Calculated properties

Crystal	Symmetry	Case	Functional	Remark	Result	measured
ordered Zn0.2Hg0.8Se0.4Te0.6	No. 119	biaxial ε∥ = +1%, (001) plane	MACE-MPA-0 (machine-learned potential)	-	E_strained − E_unstrained 0.802 meV atom⁻¹; avg. in-plane stress (+ = tension) 0.386 GPa	-
Fe6PtNi	P4/mmm	P4/mmm order with 33% unlike pairs	AM05	-	magnetic moment per atom 2.12 Bohr magnetons per atom	-
4H-SnS2	P63mc	+2% uniaxial strain along [11-20]	HSE06+D3	-	mean atomic volume 23.6 Å³ per atom	-
HfAu2	No. 139	-	WC	-	ΔEf -0.60 eV atom⁻¹	-
Ir2Co8NiRu	No. 5	-	PBEsol+DMFT	-	max. long-lived d moment (PM state) 0.647 Bohr magnetons; largest unscreened (instantaneous) d-shell local moment 1.600 Bohr magnetons; mass enhancement m*/m 1.844	-
Ga5InP4Sb2	No. 25	-	TM	-	theoretical min. direct gap 0.448 eV	-
PbI2	-	sheet, biaxially strained in plane by +0.5%	r2SCAN	-	⟨dNN⟩ 3.260 angstrom; vertical height h between the lowest and highest atoms 3.701 angstrom; minimum first-shell distance around Pb 3.260 angstrom; d_max from Pb to its first coordination shell 3.260 angstrom	-
PtAgCuAl	Pmmm	+1.6% biaxial strain in the (001) plane	r2SCAN	doubtful	lattice parameter a 3.610 angstrom	-
CsFeF6	No. 166	-	mTASK	-	largest atomic spin magnetic moment 2.799 Bohr magnetons	-
chalcopyrite ZnGeAs2	-	+2.4% [100] uniaxial strain, lateral dimensions fixed	r²SCAN0	-	theoretical band gap 1.60 eV	unstrained ZnGeAs2 (I-42d): band gap 1.15 eV
AgCuCoSn	No. 47	sheared by +4.5% between the [010] and [100] axes	HSE06	-	theoretical band gap 0.00 eV	-
La2Ir3GaSi4	P-4m2	at 3 GPa	SCAN	-	DOS within ~0.2 eV of EF 0.596 states/eV per atom	-
Ta5Nb4	No. 139	+3% [001] uniaxial strain	r2SCAN	-	mean atomic volume 18.2 Å³ per atom	-
MoNbSe2Te2	P3m1	-	HSE06	doubtful: it includes the strain energy of another functional's geometry	ΔEf -0.47 eV atom⁻¹	-
GeCO4	No. 82	-	vdW-DF-cx	without LO-TO splitting	top zone-centre optical mode 979 cm^-1	-
ordered In0.5Ga0.5P0.5As0.5	No. 8	+3% [001] uniaxial strain	r2SCAN	-	d_max from In to its first coordination shell 2.636 angstrom; strain averaged over the two transverse directions -0.705 %	-